{"compound": "CdMg14O16Zn", "space_group": "P4/mmm", "method": "DFT (r2SCAN)", "net spin moment [μ_B/atom]": 0.0}
{"compound": "AlGaNdO6Y", "space_group": "P-1", "system": "(11-2) face", "method": "DFT (r2SCAN)", "surface energy per unit area [J/m2]": 1.5}
{"compound": "wurtzite GaN", "space_group": "P63mc", "method": "DFT (r2SCAN)", "calculated band gap [eV]": 2.4, "experiment": "band gap = 3.5 eV (wurtzite)"}
{"compound": "CrSiTb", "space_group": "Pnma", "method": "DFT (r2SCAN)", "E_form [eV per atom]": -0.6}
{"compound": "B2KNaO10Te2", "space_group": "Pna21", "method": "hybrid DFT (HSE06)", "calculated minimum direct band gap [eV]": 4.32}
{"compound": "AlB2Fe2", "space_group": "Pbam", "method": "DFT (r2SCAN)", "largest local moment [Bohr magnetons]": 1.58, "saturation magnetization [T]": 0.78, "magnitude of the spin polarization at the Fermi level [%]": 71, "magnetic energy difference ΔE = E_other − EFM (lowest-energy other order) [meV per magnetic atom]": 15, "experiment": "AlB2Fe2 (orthorhombic AlB2Fe2 type, Cmmm): saturation moment per atom = 0.5 μB (powder, SQUID magnetometry); AlB2Fe2 (Cmmm): ordered moment = 1.22 μB (for Fe, 5 K, SQUID saturation magnetization per Fe atom)"}
{"compound": "HfZn", "space_group": "R-3m", "method": "DFT (r2SCAN)", "net spin moment [μ_B/atom]": 0.1}
{"compound": "MgCoO3", "space_group": "P-1", "method": "r2SCAN+U", "net spin moment [μ_B/atom]": 0.0}
{"compound": "Mg3In2Si3O12", "space_group": "P21/c", "method": "DFT (r2SCAN)", "E_form [eV per atom]": -2.7}
{"compound": "BaPt2Sn", "space_group": "Pmmn", "method": "DFT (r2SCAN)", "ρ [g/cm³]": 10.33, "crystal binding energy relative to isolated atoms [eV per atom]": 4.99, "DOS(EF) [per eV per atom]": 0.413}
{"compound": "Pt8Ga2AlGe5", "space_group": "Pm", "method": "OFR2", "atomic volume [Å^3/atom]": 16}
{"compound": "In4SSe3Sn", "space_group": "Pa-3", "method": "hybrid DFT (HSE06)", "calculated minimum direct band gap [eV]": 1.81}